DFT results

Crystal	Space group	System	Method	Remark	Computed energy gap [eV]	expt.
cadmium chloride (CdCl2)	R-3m	-	HSE06	-	4.65	band gap = 6.4 eV (single crystal, near-normal-incidence reflectance)
WSiC2	Pm	uniaxially strained by +1.5% along [010], zero transverse strain	r2SCAN	-	0.00	-
zinc-blende CdS	F-43m	+3% biaxial strain in the (001) plane	GW (G0W0 from PBE)	-	1.61	unstrained CdS (sphalerite, F-43m): band gap = 2.42 eV (298 K)
BaSnHf2O6	Pmm2	-	PBEsol	-	3.16	-
TiGe	F-43m	-	HSEsol	doubtful: the step to a band edge, which was taken from another method's bands, may not hold here	0.74	-
bismuth sulfide (Bi2S3)	R-3m	ε_biax = -0.75% in the (0001) plane	vdW-DF-cx	-	0.73	unstrained Bi2S3 (Pnma): band gap = 1.3 eV (298 K)
cubic ZnIn2S4	Fd-3m	-	PBEsol	-	1.27	band gap = 2.4 eV (spinel, 80 K, photoluminescence and resonant Raman)
Al2NP	P3m1	-4.5% biaxial strain in the (0001) plane, other dimensions held	PBE	-	0.00	-